Calculated properties

W4S3Se5 in P3m1, #156, +2% equibiaxial strain in (0001)
functional: revTPSS
calculated smallest direct gap: 0.741 eV

CdP2 in I4122
functional: HSE06@PBE
calculated smallest direct gap: 2.095 eV
experimental value: CdP2 (P43212): band gap = 2.06 eV (single crystal, 300 K)

SnGeSi2O8 in P1, #1, +1% (001) biaxial strain, out-of-plane dimension fixed
functional: HSE06@PBE
calculated smallest direct gap: 4.899 eV

MoW2O9 in Cmmm, #65, -1.5% equibiaxial strain in (001)
functional: LAK
calculated smallest direct gap: 1.606 eV

Ga3Sc2YN6 in P3m1, #156
functional: GLLB-SC
calculated smallest direct gap: 2.735 eV

YScGaN3 in Imm2
functional: PBEsol0
calculated smallest direct gap: 3.339 eV

zirconium diselenide in P-3m1, #164, under uniaxial strain of +2% in the [1-100] direction
functional: HSE06
remark: doubtful: the step to a band edge, which was taken from another method's bands, may not hold here
calculated smallest direct gap: 1.508 eV
experimental value: unstrained ZrSe2 (P-3m1): smallest direct gap = 1.61 eV

SnSiO4 in Cmmm, on the lattice of GeSiO4
functional: GW (G0W0@PBE)
calculated smallest direct gap: 5.934 eV

MoW3Se5Te3 in Pm, #6
functional: LDA
calculated smallest direct gap: 0.774 eV

In2Sc3N5 in I4/mmm, #139, +1% equibiaxial strain in (001)
functional: HSE06
calculated smallest direct gap: 1.462 eV

indium(III) chloride, 2D form
functional: PBE0@PBE
calculated smallest direct gap: 6.189 eV

In2O3 in C2/m, -2% biaxial strain in the (100) plane
functional: r²SCAN+D4
calculated smallest direct gap: 1.617 eV
experimental value: unstrained In2O3 (Ia-3): optical gap = 3.7 eV

Sn2OF2 in C2/m, -2.25% uniaxial strain along [001], other dimensions held
functional: GLLB-SC
calculated smallest direct gap: 4.050 eV

SnSi2Ge3 in P3m1
functional: B3LYP
calculated smallest direct gap: 1.053 eV

InBNP in P3m1, at 8 GPa
functional: PBE0
calculated smallest direct gap: 1.530 eV

TaLaBa2O6 in C2/m, #12, +2% (001) biaxial strain, out-of-plane dimension fixed
functional: HSE06@PBE
calculated smallest direct gap: 5.453 eV